First-principles data

| Formula | Symmetry | System | lab value | Theory | Result |
|---|---|---|---|---|---|
| InCuIrCoHf3Sb2 | Pm | - | - | r2SCAN | formation energy -0.39 eV per atom |
| Magnéli phase V6O11 | - | - | volume 10.00 Å³/atom (diffraction) | r2SCAN+U | volume 10.1 Å³ per atom |
| CdSn4Te5 | Immm | - | - | r2SCAN+rVV10 | magnetic moment 0.00 μB per atom |
| Al2Mg2NaSbTe4 | C2 | - | - | r2SCAN+rVV10 | volume 32.6 Å³ per atom |
| Zr5Ga2C3 | R-3m | - | - | r2SCAN | density 6.46 g/cm³; energy above competing phases 16 meV/atom; cohesive energy 6.58 eV/atom; states at Fermi level 0.26 per eV per atom |
| Sc5Ta2N8 | C2/m | - | - | r2SCAN | magnetic moment 0.00 μB per atom |
| InKO2 (10-14) surface | R-3m | - | - | the study of adsorption in HSE06+D4 (starting from r2SCAN's structures) | adsorption energy of H2O by HSE06+D4 -0.92 eV |
| ZrNiTe2 | P3m1 | - | - | r2SCAN+rVV10 | magnetic moment 0.00 μB per atom |
| Sr6MgCu22 | Fm-3m | - | - | r2SCAN | shear modulus 26 GPa; Young's modulus 68 GPa |
| BeSnAs2 | Pna21 | - | - | r2SCAN+rVV10 | volume 22.0 Å³ per atom |
| RuCo47Si23B | Pm | - | - | r2SCAN | formation energy -0.29 eV per atom |
| sodium orthoniobate | P2/c | - | - | HSE06 | theoretical least direct gap 5.62 eV; theoretical band gap with spin-orbit coupling 5.55 eV |
| BiTeO3Cl | Pnma | - | - | r2SCAN+D4 | formation energy -1.26 eV per atom |
| Hf6Sc2N9 | P-31m | - | - | r2SCAN | magnetic moment 0.00 μB per atom |
| Ir3SrO6 | C2/m | - | - | r2SCAN | volume 14.2 Å³ per atom |
| barium iron tantalate | Fm-3m | ion: H, by: interstitial, directions: 1 | - | a search for hops corrected in HSE06 (with a learned potential, which alone relaxed some or all structures) | migration barrier for interstitial H along the easiest path, by HSE06 0.67 eV |
| Zn16Mg10CuLiTe27 | R3m | - | - | r2SCAN | magnetic moment 0.00 μB per atom |
| Y3BiS6 | Ia-3 | - | - | r2SCAN | formation energy -1.90 eV per atom |
| Al3Ga2CoZr | Cmmm | - | - | r2SCAN | formation energy -0.48 eV per atom |
| YCu2ScTe2Se2 | P3m1 | - | - | HSE06 | formation energy -1.21 eV per atom |
| ScMnSm2O6 | P-1 | element: O | - | r2SCAN+U | energy of a vacancy of O in a face 3.27 eV |
| Sc2LiTe4 (001) surface | C2/m | - | - | RPBE | adsorption energy of CO by RPBE -0.28 eV |
| Pt2Pd2Ni | I4/mmm | H in an interstitial position | - | r2SCAN | binding energy of one added H atom 0.06 eV; volume that one added H atom takes up 3.6 Å³; change of the cell's net moment with one H atom added -0.53 μB; net moment lost on adding one H atom 0.53 μB |
| HfBiLaCaO6 | R3 | - | - | HSE06 | theoretical band gap 4.27 eV |